crystal; symmetry; case; method; remark; result; experiment
rutile GeO₂; -; -; GGA-PBEsol; "doubtful; without LO-TO splitting"; highest Γ-point phonon frequency 817 cm⁻¹; highest zone-centre phonon 873 cm⁻¹ (rutile-type, 300 K, micro-Raman spectroscopy)
BaMg₁₄Ga; No. 38; +1% biaxial strain in the (010) plane; LDA; -; "density of states N(E) averaged over approximately EF ± 0.4 eV 0.482 states/eV per atom; strain energy 0.900 meV per atom; mean biaxial stress (tension positive) 0.504 GPa"; -
ordered Cd₀.₂₅Zn₀.₇₅O; No. 6; -1.5% biaxial strain in the (001) plane; GGA-PBE; -; "longest Cd–neighbour distance in the first coordination sphere 2.234 Å; strain perpendicular to the (001) plane 1.694 %"; -
wurtzite Si₀.₅Ge₀.₅; -; -; GGA-PBE; -; ΔE relative to I4̄m2 -283.2 meV per atom; -
1T-TiSe₂; -; -1.6% biaxial strain in the (0001) plane; PBE+D3(BJ); -; "density of states N(E) averaged over approximately EF ± 0.2 eV 0.326 states/eV per atom; Fermi-surface average of vF 4.494 10⁵ m/s; strain energy 4.827 meV per atom; mean biaxial stress (tension positive) -2.218 GPa"; -
GaAlAs2; P3m1; -; GGA-PBEsol; -; theoretical electronic band gap 0.82 eV; -
antifluorite Mg2Sn; Fm-3m; -; GGA-PBE; -; "speed of sound (longitudinal, polycrystalline) 4.634 km s⁻¹; transverse wave speed cT in a polycrystalline solid 2.711 km s⁻¹; Debye temperature from elastic constants 300.2 K"; Debye temperature 240 K (300 K)
Ga2PAs; Cm; +1.6% uniaxial strain along [001]; GGA-PBEsol; -; "longest Ga–neighbour distance in the first coordination sphere 2.460 Å; mean transverse normal strain -0.423 %"; -
Sn₅ZnO₆; No. 25; +1% uniaxial strain along [010]; PBE+D3(BJ); -; "strain energy 0.090 meV per atom; σ_uniaxial (tensile > 0) 0.196 GPa"; -
CoSi; Fm-3m; -; r²SCAN; doubtful: it includes the strain energy of another functional's geometry; ΔE relative to P213 771.0 meV per atom; -
HfSnSi₂O₈; No. 119; -1.5% biaxial strain in the (001) plane; PW91; -; theoretical direct band gap 3.155 eV; -
V₂H; No. 21; -2.4% biaxial strain in the (100) plane; LDA; -; "density of states N(E) averaged over approximately EF ± 0.2 eV 0.658 states/eV per atom; Fermi-surface average of vF 3.285 10⁵ m/s"; -
ReSSe; No. 186; -; optB88-vdW; -; incompressibility 41 GPa; -
LiAgF₂; No. 8; -2.4% uniaxial strain along [100], other dimensions held; GGA-PBEsol; -; CBM effective mass 0.74 m_e; -
TiN; -; +3.6% biaxial strain in the (001) plane; GFN1-xTB (tight binding); -; "strain energy 27.69 meV per atom; mean biaxial stress (tension positive) 11.45 GPa"; -
LiRu2CuO6; R32; -; MACE-MPA-0 (machine-learned potential); -; "GH 54.68 GPa; Hill-averaged Young's modulus 149.0 GPa; stiffness matrix element C11 299.0 GPa; stiffness matrix element C12 174.2 GPa; stiffness matrix element C13 142.3 GPa; stiffness matrix element C33 187.5 GPa"; -